trigonal Al2AsInSb2 [P3m1, trigonal] by MACE-MPA-0 (machine-learned potential) => G_VRH 21.90 GPa, Hill Young's modulus EH 57.17 GPa, C11 81.14 GPa, C12 33.82 GPa, C13 29.40 GPa, C33 92.93 GPa
GaAl6P2As5 [R3m] by PET-OMat-S (machine-learned potential) => G_VRH 41.13 GPa, Hill Young's modulus EH 103.2 GPa, C11 132.1 GPa, C12 43.41 GPa, C13 34.54 GPa, C33 142.5 GPa
hexagonal BeNaP [P-6m2, hexagonal] by PET-OMAD-S (machine-learned potential) => G_VRH 36.43 GPa, Hill Young's modulus EH 88.24 GPa, C11 162.8 GPa, C12 31.02 GPa, C13 7.70 GPa, C33 77.12 GPa
orthorhombic HfN4Nb3 [Pmmm, orthorhombic] by PET-OMAD-S (machine-learned potential) => G_VRH 146.5 GPa, Hill Young's modulus EH 373.5 GPa, polycrystalline Poisson's ratio ν (Hill average) 0.274, longitudinal sound velocity vl (polycrystalline) 6.884 km/s, vt (polycrystal) 3.839 km/s, elastic-constant Debye temperature TD 577.2 K
orthorhombic AuInSnZr [Pmmm, orthorhombic] by PET-OMat-S (machine-learned potential) => G_VRH 33.09 GPa, Hill Young's modulus EH 88.51 GPa, polycrystalline Poisson's ratio ν (Hill average) 0.338, longitudinal sound velocity vl (polycrystalline) 3.644 km/s, vt (polycrystal) 1.804 km/s, elastic-constant Debye temperature TD 217.5 K
wurtzite AlN by r2SCAN meta-GGA => G_VRH 133.8 GPa, Hill Young's modulus EH 331.8 GPa, C11 412.2 GPa, C12 139.7 GPa, C13 105.6 GPa [measured: shear modulus = 126 GPa (ceramic, hot-pressed), Young's modulus = 350 GPa (hexagonal, ceramic, approximate), C11 = 410 GPa, C12 = 148.5 GPa (single crystal, 300 K), C13 = 98.9 GPa (single crystal, 300 K)]
monoclinic As4Ba3In2 [C2/c, monoclinic] by MACE-MPA-0+D3(BJ) (machine-learned potential) => G_VRH 20.91 GPa, Hill Young's modulus EH 53.77 GPa, largest normal-mode wavenumber at the simulation cell's Brillouin-zone center 202.0 1/cm, polycrystalline Poisson's ratio ν (Hill average) 0.286, longitudinal sound velocity vl (polycrystalline) 3.566 km/s, vt (polycrystal) 1.952 km/s
rhombohedral Cd2HgTe4Zn [R3m, rhombohedral] by Stillinger-Weber (force field) => G_VRH 18.54 GPa, Hill Young's modulus EH 49.00 GPa, C11 75.70 GPa, C12 34.25 GPa, C13 30.15 GPa, C33 71.28 GPa
tetragonal C2CsCu [P4/mmm, tetragonal] by GGA-PBEsol => G_VRH 13.27 GPa, Hill Young's modulus EH 34.72 GPa, C11 25.69 GPa, C12 15.06 GPa, C13 0.13 GPa
MoIr5 [Cmmm] by MACE-MPA-0 (machine-learned potential) => G_VRH 212.6 GPa, Hill Young's modulus EH 535.4 GPa, polycrystalline Poisson's ratio ν (Hill average) 0.259, longitudinal sound velocity vl (polycrystalline) 5.723 km/s, vt (polycrystal) 3.262 km/s, elastic-constant Debye temperature TD 441.2 K
monoclinic KLaO4RbY [P2/m, monoclinic] by CAM-B3LYP => G_VRH 44.69 GPa, Hill Young's modulus EH 112.8 GPa, largest normal-mode wavenumber at the simulation cell's Brillouin-zone center 497.1 1/cm, mixing energy relative to K2LaYO4 and Rb2LaYO4 in the P2/m structure 0.464 meV atom⁻¹, polycrystalline Poisson's ratio ν (Hill average) 0.263, longitudinal sound velocity vl (polycrystalline) 5.371 km/s
Al3BN2P2 [P-4m2] by GGA-PBEsol => G_VRH 92.64 GPa, Hill Young's modulus EH 230.8 GPa, C11 300.9 GPa, C12 45.43 GPa, C13 115.2 GPa
trigonal CuNiPdSn2 [P3m1, trigonal] by SevenNet-0 (machine-learned potential) => G_VRH 7.55 GPa, Hill Young's modulus EH 22.16 GPa, C11 126.4 GPa, C12 116.6 GPa, C13 91.14 GPa, C33 161.2 GPa
tetragonal Al3SnZn2 [P4/mmm, tetragonal] by PET-MAD-S 1.6 (machine-learned potential) => G_VRH 15.61 GPa, Hill Young's modulus EH 43.51 GPa, C11 114.5 GPa, C12 63.00 GPa, C13 47.07 GPa, C33 85.46 GPa
tetragonal Al5PtRu4 [P4/mmm, tetragonal] by MACE-MPA-0 (machine-learned potential) => G_VRH 110.9 GPa, Hill Young's modulus EH 280.9 GPa, C11 345.2 GPa, C12 131.7 GPa, C13 121.7 GPa, C33 364.2 GPa
monoclinic BiK2LaTe4 [P2/m, monoclinic] by PET-MAD-S 1.6 (machine-learned potential) => G_VRH 15.47 GPa, Hill Young's modulus EH 39.03 GPa, polycrystalline Poisson's ratio ν (Hill average) 0.261, longitudinal sound velocity vl (polycrystalline) 3.058 km/s, vt (polycrystal) 1.739 km/s, elastic-constant Debye temperature TD 171.2 K
monoclinic CoIr3Ni [Cm, monoclinic] by PET-OMat-S (machine-learned potential) => G_VRH 141.2 GPa, Hill Young's modulus EH 355.3 GPa, largest normal-mode wavenumber at the simulation cell's Brillouin-zone center 223.8 1/cm, mixing energy relative to Ir4Ni and Co4Ni in the I4/m structure 2.762 meV atom⁻¹, polycrystalline Poisson's ratio ν (Hill average) 0.258, longitudinal sound velocity vl (polycrystalline) 4.962 km/s
rhombohedral B2Ga2InSb5 [R3m, rhombohedral] by PET-OMAD-S (machine-learned potential) => G_VRH 28.64 GPa, Hill Young's modulus EH 73.84 GPa, C11 90.66 GPa, C12 34.28 GPa, C13 38.35 GPa, C33 130.8 GPa
monoclinic Ca2O5W [C2, monoclinic] by PET-OMAD-S (machine-learned potential) => G_VRH 29.94 GPa, Hill Young's modulus EH 80.58 GPa, polycrystalline Poisson's ratio ν (Hill average) 0.346, longitudinal sound velocity vl (polycrystalline) 5.133 km/s, vt (polycrystal) 2.491 km/s, elastic-constant Debye temperature TD 339.4 K
orthorhombic Cu3GeLa4 [Pmm2, orthorhombic] by MACE-MPA-0 (machine-learned potential) => G_VRH 9.89 GPa, Hill Young's modulus EH 27.50 GPa, largest normal-mode wavenumber at the simulation cell's Brillouin-zone center 147.8 1/cm, polycrystalline Poisson's ratio ν (Hill average) 0.390, longitudinal sound velocity vl (polycrystalline) 2.867 km/s, vt (polycrystal) 1.216 km/s
LaRhSiN [P4/nmm] by PET-OMat-S (machine-learned potential) => G_VRH 69.65 GPa, Hill Young's modulus EH 179.6 GPa, C11 192.2 GPa, C12 104.8 GPa, C13 104.5 GPa, C33 285.2 GPa
tetragonal BaLa2O2 [I4/mmm, tetragonal] by MACE-MPA-0 (machine-learned potential) => G_VRH 16.76 GPa, Hill Young's modulus EH 43.10 GPa, C11 77.84 GPa, C12 18.25 GPa, C13 19.08 GPa, C33 43.52 GPa
tetragonal CuMoTi2 [P4/mmm, tetragonal] by SevenNet-0 (machine-learned potential) => G_VRH 20.41 GPa, Hill Young's modulus EH 58.18 GPa, C11 177.8 GPa, C12 115.1 GPa, C13 110.6 GPa, C33 149.2 GPa
tetragonal Cd3SnTe4 [I-42m, tetragonal] by PET-OMat-S (machine-learned potential) (remark: doubtful: the cell is unstable against strain in DFT) => G_VRH 6.41 GPa, Hill Young's modulus EH 18.01 GPa, C11 40.37 GPa, C12 28.25 GPa, C13 27.36 GPa, C33 40.70 GPa